Computed values

Compound  Space group  Theory  Bandgap Eg (QSGW + vertex) [eV]  Minimum direct band gap from QSGW with vertex corrections [eV]  measured
cubic BaSnO3  Pm-3m  QSGW with the vertex  3.85  4.24  band gap 2.97 eV (cubic perovskite, single crystal, 300 K, STEM-EELS), smallest direct gap 3.57 eV (cubic perovskite, single crystal, 300 K, STEM-EELS)
ordered CdTe0.25S0.75  R3m, rhombohedral  QSGW with the vertex  1.14  1.14  -
SrAuO2  C2/m  QSGW with the vertex  3.83  3.97  -
PbZrO4 (lead zirconium oxide)  I41/a, tetragonal  QSGW with the vertex  4.02  4.02  -
zircon-type ScVO4  -  QSGW with the vertex  5.16  5.16  optical gap 3.49 eV (77 K, lowest band of the luminescence excitation spectrum)
InAlN2  Pna21  QSGW with the vertex  3.50  3.50  Al0.5In0.5N (alloy, wurtzite, P63mc): optical gap 2.56 eV (film, sputtered on sapphire, degenerate n-type 10^20-10^21 cm-3, Burstein-Moss shifted)
zinc-blende MgS  -  QSGW with the vertex  5.64  5.64  -
Sr2CdAs2 (strontium cadmium arsenide)  Cmc21, orthorhombic  QSGW with the vertex  1.46  1.46  -